| formula | space group | functional | maximum zone-center phonon frequency without the nonanalytic correction [cm-1] | dominant Raman peak position (120–400 cm⁻¹ window) [cm-1] | Raman scattering efficiency of the strongest peak in the 120–400 cm⁻¹ range [10⁻⁹ per cm and steradian] | total Raman efficiency S_tot in the 120–400 cm⁻¹ window without LO lines [10⁻⁹ per cm and steradian] | area of the most intense Raman band in the 120–400 cm⁻¹ range as a percentage of the full-spectrum area [%] | experiment |
|---|---|---|---|---|---|---|---|---|
| scheelite-type BaMoO4 | I41/a | r2SCAN | 908 | 321 | 148.1 | 364.1 | 19 | highest zone-centre phonon 892 cm⁻¹ (spontaneous Raman) |